DFT results

Compound & Space group & System & observed & Theory & Remark & Mean atomic volume [Å³ per atom] \\
\hline
rock-salt HgO & Fm-3m & - & HgO (Imm2): volume = 16.13 Å³/atom (diffraction) & DFT (PBEsol) & - & 14 \\
SnGeSeS & Pm & 1 + 1 superlattice & - & DFT (PBEsol) & doubtful & 23 \\
ordered ZnS$_{0.5}$Te$_{0.5}$ & P-4m2 & - & - & PET-OMat-S (machine-learned potential) & - & 25 \\
Sn$_2$Cs$_2$IBrCl$_4$ & P4/mmm & 2 + 2 superlattice & - & DFT (PBE) & - & 39 \\
cubic PbCsBr$_3$ & - & - & volume = 40.45 Å³/atom (diffraction) & PBEsol+D3 & - & 39 \\
ordered Hg$_{0.5}$Zn$_{0.5}$Se & P6$_3$mc & - & - & DFT (PBE) & - & 27 \\
Zn$_2$Cd$_2$Pd$_2$TiHf & Pmm2 & 2 + 2 superlattice & - & PET-MAD-S 1.6 (machine-learned potential) & doubtful: it relaxed to a cell whose proportions differ from the given one's by over 8% & 17 \\
B1 SrSe & - & - & volume = 30.23 Å³/atom (diffraction) & PET-MAD-S 1.6+D3(BJ) (machine-learned potential) & - & 30 \\
Zr2GeSiS2 & P-4m2 & - & - & DFT (PBEsol) & - & 17 \\
Ni2Pd2SiGe3 & Pm & 2 + 2 superlattice & - & DFT (r2SCAN) & - & 14 \\
NiCuRu$_4$ & P-3m1 & 2 + 2 superlattice & - & PET-OMat-S (machine-learned potential) & - & 13 \\
AlInSbP & Pmm2 & - & - & DFT (PBEsol) & - & 27 \\
SnNiCuAg & Pm & 4 + 4 superlattice & - & DFT (PBEsol) & - & 15 \\
Al1 As2 Ga2 In1 N2 & P3m1, no. 156 & superlattice period 2 + 2 & - & DFT (PBE) & - & 18 \\
Hf5Ti5Nb2 & Pc & 2 + 2 superlattice & - & PET-OMAD-S (machine-learned potential) & - & 19 \\
LaScTaNbO8 & I-4 & 1 + 1 superlattice & - & DFT (PBEsol) & - & 12 \\